Crystal	Space group	System	Functional	Result	expt.
monoclinic BiSBr	P21/m, #11	-	HSE06+D3	volume 31.2 A^3/atom	BiSBr (Pnma): volume = 26.00 Å³/atom (diffraction)
delafossite CoPdO2	-	Ni substitutional on Co (NiCo), 1 in every 7 substituted	DFT (r2SCAN)	cell parameter a 2.836 Å; c 17.77 Å; average distance from the dopant site to its 6 nearest neighbors 1.948 Å; change in average atomic volume 0.798 %	-